| formula | space group | system | method | remark | result | experimental value |
|---|---|---|---|---|---|---|
| monoclinic Y<sub>2</sub>Co<sub>2</sub>RhSn | C2/m, monoclinic | - | DFT (PBEsol) | - | average volume per atom 17.3 A^3/atom | - |
| rhombohedral Gd<sub>2</sub>B | R-3m, rhombohedral | - | DFT (PBEsol) | - | average volume per atom 24.6 A^3/atom | - |
| Sc2Zr2FeRuCo2 | I4mm | +2.4% biaxial strain in the (001) plane | HSE06 hybrid DFT | without LO-TO splitting | maximum zone-center phonon frequency (no LO-TO splitting) 316 cm^-1 | - |
| 1T-hafnium disulfide | - | under biaxial strain of +1% in the (0001) plane | PET-OMat-S+D3(BJ) (machine-learned potential) | - | average volume per atom 21.8 A^3/atom | - |
| monoclinic ordered Ba<sub>0.5</sub>Ca<sub>0.5</sub>HOAt | Cm, monoclinic | - | DFT (PBEsol) | - | E<sub>form</sub> -1.86 eV per atom | - |
| cubic LiMgPtAs | F-43m, cubic | - | rev-vdW-DF2 | - | E<sub>form</sub> -0.59 eV per atom | - |
| tetragonal K<sub>2</sub>TeBr<sub>4</sub>I<sub>2</sub> | I4/m, tetragonal | under biaxial strain of -1.5% in the (001) plane | r2SCAN meta-GGA | without LO-TO splitting | maximum zone-center phonon frequency (no LO-TO splitting) 178 cm^-1 | - |
| orthorhombic Li<sub>2</sub>MgBrCl<sub>3</sub> | Amm2, orthorhombic | - | HSE06 hybrid DFT | - | average volume per atom 20.6 A^3/atom | - |
| HfTiCu | P4/mmm | - | HSE06 hybrid DFT | without LO-TO splitting | maximum zone-center phonon frequency (no LO-TO splitting) 260 cm^-1 | - |
| rhombohedral NaZr<sub>2</sub>SbTe<sub>2</sub> | R-3m, rhombohedral | - | DFT (PBEsol) | - | E<sub>form</sub> -0.85 eV per atom | - |
| bismuthinite (bismuth(III) sulfide) | Pnma, orthorhombic | under biaxial strain of -0.75% in the (100) plane | HSE06+D3(BJ) | - | average volume per atom 23.4 A^3/atom | unstrained Bi2S3 (Pnma): volume 25.36 Å³/atom (diffraction) |
| wurtzite MgTe | P63mc | +1.5% biaxial strain in the (0001) plane, other dimensions held | HSE06 hybrid DFT | - | calculated band-gap energy 3.11 eV | unstrained MgTe (β, wurtzite, P63mc): band gap 3.49 eV (direct) |
| tetragonal NaK<sub>2</sub>Br<sub>3</sub> | I4/mmm, tetragonal | - | DFT-LDA | - | minimum optical phonon frequency ω<sub>min</sub> at the Γ point (imaginary modes negative) 35.96 cm^-1 | - |
| HgCd3Te4 | I-42m | - | PET-OMAD-S (machine-learned potential) | - | C44 18.26 GPa; VRH Poisson's ratio 0.359; longitudinal wave velocity of the polycrystalline aggregate 2.991 km/s; transverse acoustic velocity v<sub>T</sub> in polycrystalline form 1.401 km/s; elastic-constant Debye temperature T<sub>D</sub> 144.5 K | - |
| trigonal ordered Cs<sub>0.5</sub>K<sub>0.5</sub>RbTe | P-3m1, trigonal | - | r2SCAN-L | - | E<sub>form</sub> -1.13 eV per atom | - |
| monoclinic BaPbCu<sub>4</sub>O<sub>6</sub> | C2/m, monoclinic | - | r2SCAN meta-GGA | - | crystal density 6.723 g/cc; average nearest-neighbor distance 2.022 angstrom; unit-cell parameter a 7.887 angstrom; b-axis length 7.537 angstrom; lattice constant c 6.098 angstrom; lattice parameter β (conventional cell) 108.8 degrees | - |